* YbCsCl₃ (Pm3̄m): DD-r²SCANH with spin-orbit coupling calculated band gap 4.13 eV
* Ce5AsTe2F8 (R3m): r²SCAN+U calculated band gap 0.89 eV
* TaI₂Br₃ (Pmmn): rev-vdW-DF2 calculated band gap 1.77 eV
* TiK₃Cl₃F₃ (Cmm2): r²SCAN+U calculated band gap 1.50 eV
* Pd₃Gd (Pm3̄m): GGA-PBE calculated band gap 0.00 eV
* cubic RbGeBr3 (Pm-3m): HSE06+D3 calculated band gap 0.69 eV [lab value: RbGeBr3 (perovskite): band gap = 2.74 eV]
* AgCuS (copper silver sulfide) (Pnma): HSE calculated band gap 1.22 eV [lab value: AgCuS (room-temperature orthorhombic (beta), Cmc21): band gap = 0.9 eV (optical diffuse reflectance)]
* GdAgS₂ (I4₁md): r²SCAN+rVV10 calculated band gap 1.29 eV